Computed values

kesterite Cu2ZnGeS4 in I-4, Ga substituting for Cu (site 1 of 2), 1 in 8 | revTPSS (remark: doubtful) | substitution energy: 1.15 eV
SnS2 in R-3m, Pd substituting for Sn (site 2 of 2), 1 in 12 | HSEsol | theoretical widest gap near the Fermi level: 1.770 eV | theoretical gap between filled and empty levels: 1.770 eV [lab value: undoped SnS2 (P-3m1): band gap 2.28 eV (single crystal, XPS and inverse photoemission)]
phi-In<sub>2</sub>Ag, As-for-In substitution, 1 in 16 | r²SCAN+rVV10 | density of states within about 0.4 eV of the Fermi level: 0.338 states/eV per atom
ZnCuAs in P6<sub>3</sub>mc | PBEsol | elastic constant C33: 99.65 GPa | elastic constant C44: 17.27 GPa | Poisson's ratio (Hill average): 0.344 | longitudinal speed of sound in a polycrystal: 4.302 km/s | transverse speed of sound in a polycrystal: 2.099 km/s | elastic Debye temperature: 270.6 K
Ga<sub>2</sub>Sc<sub>4</sub>O, (100)-cut slab, about 8 Å thick (on the ordered crystal's own axes) | r2SCAN | work function: 3.10 eV
HRhS2 in Pmn21, sheet, 2 layers | HSE06+D3 | theoretical smallest direct gap: 1.750 eV
epsilon-MoO<sub>3</sub>, Si-for-O substitution (site 3 of 3), 1 in 24 | BEEF-vdW (remark: doubtful) | net spin moment of the cell: 0.444 μB | largest spin moment on one atom: 0.102 μB
Hg2Mg2S3Te in P4mm | r2SCAN | volume: 22.7 Å³ per atom
PtTeCl<sub>2</sub> in P-1, isolated sheet, 1 layer | rVV10 | electron affinity: 5.64 eV
W<sub>2</sub>VSi<sub>6</sub> in I4/mmm | r2SCAN | density of states within about 0.2 eV of the Fermi level: 0.253 states/eV per atom
Sn<sub>5</sub>Mg in P-62m | HSE06 | density of states within about 0.2 eV of the Fermi level: 0.458 states/eV per atom
Hf3Zr2Ti2N7 in C2/m, Fe substituting for Ti, 16.7% Fe | HSE06 | density of states within about 0.4 eV of the Fermi level: 0.252 states/eV per atom | spin polarisation near the Fermi level: -1.74 % | net spin moment of the cell: 4.321 μB | largest spin moment on one atom: 3.384 μB
CaBa<sub>3</sub>TeSe<sub>3</sub> in Amm2 | HSE06 | theoretical band gap: 2.59 eV
(11-20) VInSe<sub>2</sub> surface in P-6m2, 4.9 Å film | HISS (remark: doubtful: it includes the strain energy of another functional's geometry) | surface energy: 0.60 J/m²
Fe5Co in P-3m1, Zn substituting for Fe (site 2 of 5), 10% Zn | r2SCAN | lattice constant a: 2.520 Å | lattice constant c: 26.12 Å | mean distance from the doped site to its 12 nearest neighbours: 2.573 Å | change in volume per atom: 21.32 %
AuPtTi<sub>6</sub> in Pm-3, Zn-for-Au substitution, 1 in 4 | HSE06 (remark: doubtful: it includes the strain energy of another functional's geometry) | substitution energy: 1.05 eV
RhZrGe in Pnma | OFR2 | density of states within about 0.4 eV of the Fermi level: 0.633 states/eV per atom
Cs2Li3I5 in C2/m | vdW-DF-cx (remark: doubtful: it includes the strain energy of another functional's geometry) | energy of formation: -1.86 eV per atom
two-layer pseudowollastonite (CaSiO3) in C2/c, Pb substituting for Si (site 1 of 2), 1 in 6 | HSE06 | theoretical widest gap near the Fermi level: 4.272 eV | theoretical gap between filled and empty levels: 4.272 eV
Ni<sub>3</sub>Pd<sub>2</sub>Co<sub>2</sub> in Imm2 | LDA | net moment: 0.88 μB per atom
(110) Au<sub>2</sub>MnMg surface in P4/mmm, 6.8 Å film | MACE-MPA-0 (machine-learned potential) | surface energy: 0.79 J/m²
Pd2GeO6 in C2/m, sheet, 1 layer | HSEsol | ionization potential: 9.46 eV
Cd<sub>4</sub>GeSe<sub>6</sub> in Cc, Li-for-Cd substitution (site 2 of 4), 1 in 16 | PBEsol | substitution energy: -0.06 eV
(100) SnInZn<sub>2</sub>Ba surface in P4/nmm, 4.6 Å film | HSE06 (remark: doubtful: it includes the strain energy of another functional's geometry) | surface energy: 0.72 J/m²
Ga<sub>5</sub>In<sub>3</sub>N<sub>8</sub> in Cm, neutral N vacancy (site 4 of 6), 32-atom cell, from the pure elements | WC (remark: doubtful: it includes the strain energy of another functional's geometry) | defect formation energy: 2.56 eV
reidite (ZrSiO<sub>4</sub>), As-for-O substitution, 1 in 16 | r²SCAN+D3(BJ)-ATM | substitution energy: 9.44 eV
Ag3Cu5 in Cmmm | GAM | theoretical band gap: 0.00 eV
CdPbP2 in I-42d | PBEsol | shear modulus (Hill average): 25.04 GPa | Young's modulus (Hill average): 65.53 GPa | elastic constant C11: 77.40 GPa | elastic constant C12: 47.01 GPa | elastic constant C13: 46.42 GPa | elastic constant C33: 78.42 GPa
L12 PtFe<sub>3</sub> in Pm-3m, Cu-for-Fe substitution, 1 in 24 | HSE06 (remark: doubtful: the cell isn't fully relaxed) | substitution energy: -0.93 eV
Ru2B3 in P63/mmc, P substituting for B (6-fold site), 1 in 24 | r2SCAN | lattice constant a: 2.938 Å | lattice constant c: 12.78 Å | mean distance from the doped site to its 6 nearest neighbours: 2.261 Å | change in volume per atom: 2.185 %
cubic Laves phase Ir<sub>2</sub>Pu, Hf-for-Pu substitution, 1 in 8 | PBEsol | lattice constant a: 7.459 Å | mean distance from the doped site to its 16 nearest neighbours: 3.109 Å | change in volume per atom: -0.755 %
Ag<sub>3</sub>Y<sub>2</sub>Ba, (110)-cut slab, about 8 Å thick (on the ordered crystal's own axes), with Ca for the outermost Ba | HSE06 | theoretical band gap: 0.00 eV